Mg3Mn3Se4Te2 (space group P3m1)
functional: HLE17
remark: not the ground state
largest spin moment on one atom: 4.555 μB

Pb3SnSe4 (space group R-3m), -3% biaxial strain in the (0001) plane
functional: DFT-r2SCAN
remark: without LO-TO splitting
top optical phonon: 164 cm⁻¹

In2SbGaAlAs5 (space group Cm)
functional: DFT-PBEsol
computed band gap: 0.18 eV

Co4SnSi7 (space group P-43m)
functional: DFT-HSE06
density of states within about 0.4 eV of the Fermi level: 0.247 states/eV per atom

Ba2PbS3 (space group P-3m1)
functional: r²SCAN+SOC
remark: doubtful
hole mass (harmonic mean over directions): 0.950 m_e

Mg4SnSe2Te3 (space group R3m)
functional: HISS
computed band gap: 0.53 eV

BaPdH6 (space group R-3m)
functional: PBEsol+SOC
volume: 11.3 Å³ per atom

KRbLaYTe4 (space group P2/m)
functional: DFT-HSE06
volume: 38.6 Å³ per atom

SiP (space group R-3m), at 3 gigapascals
functional: DFT (LDA)
volume: 18.3 Å³ per atom
expt.: SiP (Cmc21) at ambient pressure: volume 20.64 Å³/atom (293 K, diffraction)

hcp Ir (space group P63/mmc)
functional: DFT (LDA)
density of states within about 0.4 eV of the Fermi level: 1.134 states/eV per atom

YCuP (space group P-62m), at the lattice parameters of YRuP
functional: vdW-DF-cx
density of states within about 0.2 eV of the Fermi level: 0.825 states/eV per atom

HfZrCN (space group P-6m2)
functional: DFT-r2SCAN
resistivity at 300 K: 35.0 μΩ cm

GeSi7 (space group Pm)
functional: DFT-HSE06
computed band gap: 0.88 eV

TiTeSe2S2 (space group P-1), under biaxial strain of +1.2% in the (100) plane
functional: r²SCAN+D3(BJ)
lowest optical phonon at the zone centre (negative if imaginary): -31.54 cm⁻¹

Ni2Al3 (space group I4/mmm)
functional: MACE-MPA-0 (machine-learned potential)
volume: 12.7 Å³ per atom

Pb2Sn2S3Se (space group R-3m)
functional: HISS+SOC
remark: doubtful: the gap is so narrow that the bands may be crossed or inverted
computed smallest direct gap: 0.089 eV

La2O2BrI (space group P4mm)
functional: DFT-HSE06
highest zone-centre vibration of the computed cell: 532.8 cm⁻¹

Zn4P2IBr (space group I-4)
functional: DFT (LDA)
volume: 23.1 Å³ per atom

CsYTeSe (space group R3m)
functional: DFT-r2SCAN
remark: doubtful
hole mass (harmonic mean over directions): 0.502 m_e

W3V (space group Fm-3m)
functional: revTPSS
density of states within about 0.4 eV of the Fermi level: 0.450 states/eV per atom

zinc-blende BeS, under uniaxial strain of +2% in the [001] direction
functional: M06-SX
volume: 14.4 Å³ per atom

VTa4TiC6 (space group P-3m1)
functional: DFT-PBEsol
density of states within about 0.4 eV of the Fermi level: 0.350 states/eV per atom
shear modulus (Hill average): 220.9 GPa
Young's modulus (Hill average): 539.6 GPa
elastic constant C11: 607.8 GPa
elastic constant C12: 162.5 GPa
elastic constant C13: 201.5 GPa

PtGaF6 (space group C2/m)
functional: rVV10
volume: 13.3 Å³ per atom

CdAl4As4S (space group R3m)
functional: mTASK
mean electron mass: 0.34 electron masses